PBE+D3(BJ) run on skippenite (Bi2Se2Te) (space group R-3m), +1.6% uniaxial strain along [11-20] finished: lattice parameter c = 28.70 Å, calculated density = 7.799 g/cm^3, average nearest-neighbor distance = 2.944 Å, distance from bismuth to the closest atom in its first coordination shell = 2.874 Å, maximum first-shell Bi–neighbour separation r_max = 3.227 Å; vs measured: unstrained Bi2Se2Te (skippenite, R-3m): a = 4.183, c = 29.12 Å; unstrained Bi2Se2Te (tetradymite structure, R-3m): density = 7.94 g/cm³ (from X-ray cell)
GGA-PBE run on Fe4Co3Ni intermetallic (space group Im-3m), [111] axis strained uniaxially by +2% finished: magnetization M = 2.12 Bohr magnetons per atom
GGA-PBEsol run on Ti8Al4CN3 (space group P2/m), (001)-plane biaxial strain: +1% (remark: doubtful: the average over energy may be far from the value at the Fermi level itself, and can even change the other way) finished: D(E) averaged from about 0.4 eV below to about 0.4 eV above E_F = 0.445 states/eV per atom
HSE06@PBE run on BC2N (space group Pmm2), uniaxially strained by +4.5% along [010], zero transverse strain finished: calculated smallest valence-to-conduction band gap at the same k-point = 2.515 eV
rev-vdW-DF2 run on ordered W0.25Mo0.75Se2 (space group Pmm2), (010)-plane biaxial strain: -2.4% finished: a-axis length = 3.223 Å, cell parameter along the b axis = 13.23 Å, lattice parameter c = 5.583 Å, calculated density = 7.699 g/cm^3, average nearest-neighbor distance = 2.524 Å, distance from molybdenum to the closest atom in its first coordination shell = 2.522 Å
GW (G₀W₀@PBE) run on ordered MgS0.5Se0.5 (space group P3m1) finished: calculated band gap = 4.43 eV
PBE+D3(BJ) run on TiPI (space group P3m1), keeping the ZrPI lattice finished: average nearest-neighbor distance = 2.607 Å, average distance from the Ti site to its 3 nearest neighbors = 2.447 Å
rev-vdW-DF2 run on ordered GeS0.5Se0.5 (space group P21/m) finished: m_e* = 0.25 m₀
GGA-PBEsol run on Mn2Cu2GeSb (space group Pmm2) finished: maximum first-shell Cu–neighbour separation r_max = 2.755 Å
PW91 run on PtAl2 intermetallic (space group I4/mmm), (001)-plane biaxial strain: -3% finished: cell volume per atom = 14.8 Å^3/atom; vs measured: unstrained PtAl2 (Fm-3m): volume = 17.20 Å³/atom (diffraction)
r²SCAN run on Ba3Zr2SnO9 (barium zirconium tin oxide) (space group Cmmm), P = 10 GPa (remark: doubtful) finished: harmonic mean of the directional hole effective masses = 1.181 m₀
GGA-PBE run on Mg8Pt3Ni3Si2 (magnesium platinum nickel silicide) (space group R32) finished: maximum local spin moment = 0.000 μ_B
PET-MAD-S 1.6 (machine-learned potential) run on RuSi2 (space group Fm-3m), on the lattice of NiSi2 finished: lowest Γ-point phonon frequency excluding acoustic modes (imaginary reported as negative) = 330.9 cm^-1
GGA-PBE run on TiN (titanium nitride) finished: K_0 = 276 GPa; vs measured: bulk modulus = 292 GPa
GGA-PBE run on NaLiClI (space group R3m) finished: cell volume per atom = 25.5 Å^3/atom
PBE+U run on Na2Li2CrO4 (sodium lithium chromium oxide) (space group Cmcm) finished: magnetization M = 0.22 Bohr magnetons per atom
GGA-PBE run on ordered Ga0.5Al0.5P (space group P-4m2), (001)-plane biaxial strain: -1% finished: static dielectric constant = 11.5
GGA-PBEsol run on Ca4AlGa3Si4H4 (space group P3m1) finished: cell volume per atom = 16.5 Å^3/atom
GGA-PBE run on ZnTe (zinc telluride) (space group P63mc), [11-20] axis strained uniaxially by -0.75% finished: harmonic mean of the directional hole effective masses = 0.220 m₀, E(ε) − E(0) = 0.315 meV/atom, σ_uniaxial (tensile > 0) = -0.460 GPa; vs measured: unstrained ZnTe (zinc blende, F-43m): hole mass = 0.6 m_e (single value)
GGA-PBE run on HfZr2TiSi4 (hafnium zirconium titanium silicide) (space group Pm) finished: a-axis length = 5.239 Å, cell parameter along the b axis = 3.764 Å, lattice parameter c = 6.881 Å, calculated density = 6.379 g/cm^3, average nearest-neighbor distance = 2.576 Å, interaxial angle β in the conventional cell = 90.47 deg
CHGNet 0.3.0 (machine-learned potential) run on TiPdGe (titanium palladium germanide) (space group P-62m) finished: cell volume per atom = 15.9 Å^3/atom; vs measured: volume = 15.52 Å³/atom (293 K, diffraction)
GGA-PBE run on GePb2 (space group I-4m2) finished: calculated density = 7.315 g/cm^3, average nearest-neighbor distance = 2.848 Å, a-axis length = 4.651 Å, lattice parameter c = 20.44 Å, average distance from the Pb site to its 4 nearest neighbors = 2.921 Å
WC run on NbMo4 intermetallic (space group Fmmm) finished: D(E) averaged from about 0.2 eV below to about 0.2 eV above E_F = 0.534 states/eV per atom
GGA-PBEsol run on La3Ni4Si4 (lanthanum nickel silicide) (space group Immm), (001)-plane biaxial strain: +0.5% finished: cell volume per atom = 18.0 Å^3/atom
optB88-vdW run on Se (space group P3121), uniaxially strained by +2% along [0001], zero transverse strain finished: E(ε) − E(0) = 2.690 meV/atom, σ_uniaxial (tensile > 0) = 1.612 GPa
GGA-PBE run on InGaAlP3 (indium gallium aluminum phosphide) (space group Imm2) finished: a-axis length = 3.990 Å, cell parameter along the b axis = 3.996 Å, lattice parameter c = 17.00 Å, calculated density = 3.730 g/cm^3, average nearest-neighbor distance = 2.422 Å, distance from aluminum to the closest atom in its first coordination shell = 2.391 Å
PET-OMAD-S (machine-learned potential) run on YGaAl2N4 (yttrium gallium aluminum nitride) (space group P-42m), [001] axis strained uniaxially by +1% finished: cell volume per atom = 12.4 Å^3/atom
GGA-PBE run on ReMoTe4 (space group P-6m2) finished: magnetization M = 0.09 Bohr magnetons per atom
DFT-LDA run on Mg2SbCl (space group P3m1) (remark: doubtful) finished: harmonic mean of the directional hole effective masses = 0.240 m₀
GGA-PBE run on KScCd2F8 (potassium scandium cadmium fluoride) (space group Cm) finished: formation energy from the elements = -2.76 eV atom⁻¹
GGA-PBE run on LuSi2TaO8 (space group I-4), (001)-plane biaxial strain: +2.4% (remark: doubtful: the k-points may have missed a band edge, or a crossing of bands) finished: m_e* = 4.96 m₀
DFT-LDA run on MnPtNi2 (space group Pmmm), +1% uniaxial strain along [001] finished: D(E) averaged from about 0.2 eV below to about 0.2 eV above E_F = 1.439 states/eV per atom, mean carrier speed at the Fermi energy = 2.068 10⁵ m/s, near-E_F spin polarization = -5.21 %, maximum local spin moment = 3.307 μ_B